TiRhCu4 (F-43m) | r2SCAN-L | average volume per atom 13 A^3/atom
CeIrSn<sub>3</sub> (No. 107) | GGA-PBEsol | average volume per atom 24 A^3/atom
BaCu2Se2 (Pnma), +1.5% biaxial strain in the (001) plane | LDA | average volume per atom 21 A^3/atom [experimental value: unstrained BaCu2Se2 (Pnma): volume = 21.78 Å³/atom (diffraction)]
Ba2Au6SiGe (P4mm), at 2 GPa | r²SCAN | average volume per atom 23 A^3/atom
FeZn (P4/mmm) | r²SCAN | average volume per atom 13 A^3/atom
Sr2ZrIrO6 (strontium zirconium iridium oxide) (#12), pressure: 6 GPa | HSE06 | average volume per atom 13 A^3/atom
Hf<sub>3</sub>C<sub>2</sub>Sb (No. 194), (0001) biaxial strain, ε = -0.75% | r²SCAN | average volume per atom 15 A^3/atom
CO<sub>2</sub> (No. 9) | TPSS | average volume per atom 8 A^3/atom [experimental value: CO2 (Pa-3): volume = 14.82 Å³/atom (150 K, diffraction)]
Nb<sub>2</sub>CoNiSi<sub>4</sub> (No. 6) | r²SCAN | average volume per atom 13 A^3/atom
Zn<sub>2</sub>Sn<sub>2</sub>BiAsSb<sub>2</sub> (No. 1), under uniaxial strain of -1.2% in the [001] direction | SevenNet-l3i5 (machine-learned potential) | average volume per atom 32 A^3/atom
ScAl3N4 (R3m) | GGA-PBEsol | average volume per atom 11 A^3/atom
C12H12Br2Cl2CuN2 (P-1), +1.5% biaxial strain in the (001) plane | HSE06+D3 | average volume per atom 12 A^3/atom [experimental value: unstrained C12H12Br2Cl2CuN2 (P-1): volume = 12.40 Å³/atom (111 K, diffraction)]
Pt3AuSn8 (R-3), at 4.5 GPa | CHGNet 0.3.0 (machine-learned potential) | average volume per atom 23 A^3/atom
HgIn<sub>4</sub>P<sub>4</sub>Te (No. 160) | GGA-PBEsol | average volume per atom 27 A^3/atom
CrZn (P4/nmm), spins 90° spiral | r²SCAN | average volume per atom 13 A^3/atom
LuRu (No. 221) | r²SCAN | average volume per atom 18 A^3/atom [experimental value: volume = 18.45 Å³/atom (diffraction)]